{"formula": "gallium indium nitride Ga4InN5", "sg": "R-3m", "case": "biaxially strained by -0.5% in the (0001) plane", "xc": "GGA-PBEsol", "cell length a [angstrom]": 3.029, "unit-cell parameter c [angstrom]": 37.51, "ρ [g/cm3]": 7.750, "nearest-neighbor distance averaged over all atoms [angstrom]": 2.133, "shortest bond length from N to its first coordination sphere [angstrom]": 2.107, "longest N bond length in the first coordination shell [angstrom]": 2.265}
{"formula": "SnReS2Se2", "sg": "P3m1", "xc": "vdW-DF-C09", "density of states within about 0.2 eV of the Fermi energy [states/eV per atom]": 0.526}
{"formula": "SbNbC2", "case": "two-dimensional crystal, -1.2% in-plane uniaxial strain perpendicular to the shortest lattice vector", "xc": "GGA-PBE", "m_e* [mₑ]": 0.25}
{"formula": "Sr2FeO3Cl", "sg": "P4/nmm", "case": "ferromagnetic order", "xc": "r2SCAN meta-GGA", "net magnetic moment μ [μ_B/atom]": 0.68}
{"formula": "aluminum arsenide AlAs", "sg": "R-3m", "xc": "GGA-PBE", "volume [Å3/atom]": 18.7, "expt.": "AlAs (F-43m): volume = 22.67 Å³/atom (diffraction)"}
{"formula": "In2ScBN4", "sg": "Cm", "xc": "DFT-LDA", "E_form [eV/atom]": -0.62}
{"formula": "TaNb3AsP3", "sg": "Cm", "case": "biaxially strained by +3% in the (001) plane", "xc": "GGA-PBEsol", "volume [Å3/atom]": 16.5}
{"formula": "YTaO4", "sg": "Cmmm", "xc": "WC", "directionally averaged hole effective mass (harmonic mean) [mₑ]": 2.279}
{"formula": "ZrTiNi2 intermetallic", "sg": "Pm", "xc": "GGA-PBEsol", "density of states within about 0.2 eV of the Fermi energy [states/eV per atom]": 0.765, "mean carrier speed at the Fermi energy [10⁵ m/s]": 2.310}
{"formula": "SiO2", "sg": "I-4m2", "xc": "WC", "directionally averaged hole effective mass (harmonic mean) [mₑ]": 1.971}
{"formula": "manganese iron germanide MnFeGe", "sg": "P6_3/mmc", "case": "biaxially strained by +0.5% in the (0001) plane", "xc": "LAK", "net magnetic moment μ [μ_B/atom]": 1.85}
{"formula": "hcp Ru", "case": "biaxially strained by -2.4% in the (11-20) plane", "xc": "GGA-PBEsol", "cell length a [angstrom]": 2.655, "unit-cell parameter c [angstrom]": 4.141, "ρ [g/cm3]": 13.01, "nearest-neighbor distance averaged over all atoms [angstrom]": 2.576, "shortest bond length from Ru to its first coordination sphere [angstrom]": 2.576, "longest Ru bond length in the first coordination shell [angstrom]": 2.738, "expt.": "unstrained Ru (P63/mmc): a = 2.71 Å (surface lattice constant of (0001)); unstrained Ru (hexagonal close packed, P63/mmc): density = 12.2 g/cm³"}
{"formula": "Zn3S2Se", "sg": "Imm2", "case": "biaxially strained by -2% in the (010) plane", "xc": "GGA-PBEsol", "calculated band gap [eV]": 1.68}
{"formula": "Ag", "sg": "C2/m", "xc": "PET-OMat-S (machine-learned potential)", "volume [Å3/atom]": 17.9, "expt.": "Ag (Fm-3m): volume = 17.05 Å³/atom (293 K, diffraction)"}
{"formula": "Hg2ClI", "sg": "I4mm", "case": "uniaxial [110] strain of +3%", "xc": "HSE06@PBE", "calculated direct band gap [eV]": 3.412}
{"formula": "barium silver zirconium telluride BaAg2ZrTe4", "sg": "Cmm2", "xc": "r2SCAN meta-GGA", "m_e* [mₑ]": 0.60}
{"formula": "LaCuTi2O6", "sg": "P4/mmm", "xc": "GGA-PBE", "Hill shear modulus [GPa]": 64.53, "Hill-averaged Young's modulus [GPa]": 173.4, "C11 [GPa]": 318.2, "C12 [GPa]": 97.39, "C13 [GPa]": 134.6}
{"formula": "palladium antimonide PdSb", "sg": "P6_3/mmc", "case": "from an initial WZ structure", "xc": "MACE-MPA-0 (machine-learned potential)", "E_form [eV/atom]": -0.21}
{"formula": "SiGe2N4", "sg": "I-42d", "case": "(001)-plane biaxial strain: -1.5%, cell clamped out of plane", "xc": "GGA-PBEsol", "wavenumber of the lowest-lying optical phonon at the Brillouin zone centre (negative if imaginary) [cm-1]": 165.5, "average ε_∞": 5.255, "directionally averaged long-wavelength refractive index": 2.292, "refractive index difference n_e − n_o": 0.009}
{"formula": "copper oxide CuO2", "sg": "Fd-3m", "case": "at a pressure of 4 GPa", "xc": "PBE+U", "density of states within about 0.4 eV of the Fermi energy [states/eV per atom]": 0.727, "spin polarization around the Fermi energy [%]": 79.99, "maximum local spin moment [μ_B]": 0.482}
{"formula": "lithium strontium iridium oxide LiSr3IrO6", "sg": "R-3c", "case": "biaxially strained by +1% in the (0001) plane", "xc": "GGA-PBEsol", "out-of-plane strain ε_⊥ for the (0001) orientation [%]": -0.621}
{"formula": "HfGeSi2O8", "sg": "P3m1", "xc": "r2SCAN meta-GGA", "cell length a [angstrom]": 5.557, "unit-cell parameter c [angstrom]": 9.283, "ρ [g/cm3]": 2.911, "nearest-neighbor distance averaged over all atoms [angstrom]": 1.653, "shortest bond length from O to its first coordination sphere [angstrom]": 1.601, "longest O bond length in the first coordination shell [angstrom]": 1.942}
{"formula": "Au3Ag4In5 intermetallic", "sg": "P3m1", "case": "biaxially strained by +1% in the (0001) plane", "xc": "optB88-vdW", "calculated band gap [eV]": 0.00}
{"formula": "Sc5N4P", "sg": "R-3m", "case": "biaxially strained by +1.5% in the (11-20) plane", "xc": "GGA-PBE", "density of states within about 0.2 eV of the Fermi energy [states/eV per atom]": 0.179, "strain-induced change in total energy [meV atom⁻¹]": 5.632, "half-trace of the in-plane stress tensor (compression negative) [GPa]": 4.672}
{"formula": "NiAs-type MoN", "xc": "DFT-LDA", "volume [Å3/atom]": 9.7, "expt.": "MoN (P63mc): volume = 10.01 Å³/atom (diffraction)"}
{"formula": "indium gallium aluminum nitride InGa2Al3N6", "sg": "Cm", "xc": "PBE0@PBE", "calculated direct band gap [eV]": 3.792}
{"formula": "CaF2-type PtAl2", "xc": "MEAM (force field)", "remark": "without LO-TO splitting", "highest phonon wavenumber at q = 0 (without LO–TO splitting) [cm-1]": 400}
{"formula": "barium zirconium oxide BaZr3O6", "sg": "R32", "xc": "GGA-PBEsol", "calculated band gap [eV]": 0.00}
{"formula": "PbGeO3", "sg": "Cm", "case": "+2% axial strain along [100] at fixed cross-section", "xc": "DFT-LDA", "nearest-neighbor distance averaged over all atoms [angstrom]": 1.912, "shortest bond length from O to its first coordination sphere [angstrom]": 1.741, "longest O bond length in the first coordination shell [angstrom]": 2.160}
{"formula": "Ga3AlAsP2Sb", "sg": "Pmm2", "xc": "WC", "calculated band gap [eV]": 0.48}
{"formula": "CsCl-type RbI", "sg": "Pm-3m", "case": "+2% biaxial strain in the (001) plane, other dimensions held", "xc": "HSE06@PBE", "calculated band gap [eV]": 4.29, "expt.": "unstrained RbI (NaCl structure, Fm-3m): band gap = 6.3 eV"}
{"formula": "hafnium platinum silicide HfPt3Si4", "sg": "Pm", "xc": "SCAN", "density of states within about 0.2 eV of the Fermi energy [states/eV per atom]": 0.447}